Calculated properties

BaAu2O4 [I4_1/a] by r2SCAN meta-GGA => volume 15.4 Å³ per atom; vs experiment: volume = 15.14 Å³/atom (diffraction)
AuMnSb [P4/nmm] by DFT (PBEsol) => formation energy 0.13 eV per atom
ordered Na0.5Li0.5CuSe [P4mm] by DFT (PBEsol) => elastic constant C33 33.98 GPa, elastic constant C44 17.01 GPa, Poisson's ratio (Hill average) 0.284, longitudinal speed of sound in a polycrystal 3.503 km/s, transverse speed of sound in a polycrystal 1.925 km/s, elastic Debye temperature 247.0 K
AgAu3O2 [R-3m], +1.5% biaxial strain in the (0001) plane by TPSS => hole mass (harmonic mean over directions) 0.359 m_e, energy relative to the unstrained cell 1.174 meV/atom, mean in-plane stress, positive in tension 0.711 GPa
CuGaS2 (copper gallium sulfide) [P4/mmm] by r2SCAN meta-GGA (remark: without LO-TO splitting) => highest zone-center phonon 318 cm⁻¹; vs experiment: CuGaS2 (chalcopyrite, I-42d): highest zone-centre phonon = 372 cm⁻¹ (Raman spectroscopy)
InGaAlAs3 [Imm2] by PET-OMAD-S (machine-learned potential) => shear modulus (Hill average) 30.24 GPa, Young's modulus (Hill average) 77.88 GPa
GeBi2Sb2Se7 [P-3m1] by rev-vdW-DF2 => formation energy -0.32 eV per atom
ordered Hf0.25Zr0.5Ti0.25O2 [I-4], +1% uniaxial strain along [001] by revTPSS => hole mass (harmonic mean over directions) 1.567 m_e
TiNbMo2 [Imm2] by PET-OMat-S (machine-learned potential) => bulk modulus 187 GPa
MgI2O6 [P3], +0.8% biaxial strain in the (0001) plane by PET-OMAD-S+D3(BJ) (machine-learned potential) (remark: doubtful: it relaxed to a cell whose proportions differ from the given one's by over 8%) => energy relative to the unstrained cell 0.537 meV/atom, mean in-plane stress, positive in tension 0.959 GPa
SbAlPAs [Cc] by PET-OMat-S (machine-learned potential) (remark: doubtful: it relaxed to a cell whose proportions differ from the given one's by over 8%; without LO-TO splitting) => highest zone-center phonon 395 cm⁻¹
Al2NP [P3m1], -2% biaxial strain in the (0001) plane by DFT (PBEsol) => volume 14.5 Å³ per atom
ordered GaP0.25As0.75 [Amm2], -1.5% biaxial strain in the (001) plane by GFN1-xTB (tight binding) => volume 23.3 Å³ per atom
ScLa2InO6 [R3] by r2SCAN meta-GGA (remark: doubtful) => hole mass (harmonic mean over directions) 1.533 m_e
C2Si [P3m1], -2.4% biaxial strain in the (0001) plane by CHGNet 0.3.0 (machine-learned potential) => energy relative to the unstrained cell 14.15 meV/atom, mean in-plane stress, positive in tension -12.03 GPa
cubic perovskite magnesium titanate, at 8 GPa by BLYP => volume 11.1 Å³ per atom; vs experiment: MgTiO3 (R-3) at ambient pressure: volume = 10.26 Å³/atom (diffraction)
AuCuSn2 [R-3] by PBE+D3(BJ) (remark: doubtful: it includes the strain energy of another functional's geometry) => formation energy -0.11 eV per atom
cubic perovskite SrVO3, spins alternating (001) planes by DFT (PBEsol) => lattice constant a 3.812 Å, density 5.593 g/cm³, mean distance to the nearest neighbour 2.063 Å; vs experiment: SrVO3 (cubic perovskite, Pm-3m): a = 3.842 Å (powder X-ray diffraction)
PbCdGeSe4 [I-4] by GLLB-SC => electron effective mass 0.79 electron masses
WVS4, 2D sheet by DFT-LDA => work function 6.20 eV
ordered Hf0.25Ti0.75O2 [C2/m] by DFT (PBE) => calculated smallest direct gap 1.933 eV
Cu2FeSn [Amm2], at 4 GPa by SevenNet-0 (machine-learned potential) => volume 13.7 Å³ per atom
ordered NaTa0.5Nb0.5O3 [R3] by SevenNet-l3i5+D3(BJ) (machine-learned potential) => lowest optical phonon at the zone centre (negative if imaginary) 66.74 cm⁻¹
Zn3InGaO6 [R3m], +3.6% biaxial strain in the (0001) plane, other dimensions held by DFT (PBEsol) => calculated band gap 0.83 eV; vs experiment: Zn3InGaO6 (amorphous): optical gap = 2.95 eV (298 K, nominal target composition, film Zn content differs, Tauc plot)